How well do first-principles methods describe Sr2CoO3Cl (P4/nmm)?

Volume: lab: 15.57 Å³/atom (diffraction) | calculated: r2SCAN 15.65 Å³/atom; PBE 16.09 Å³/atom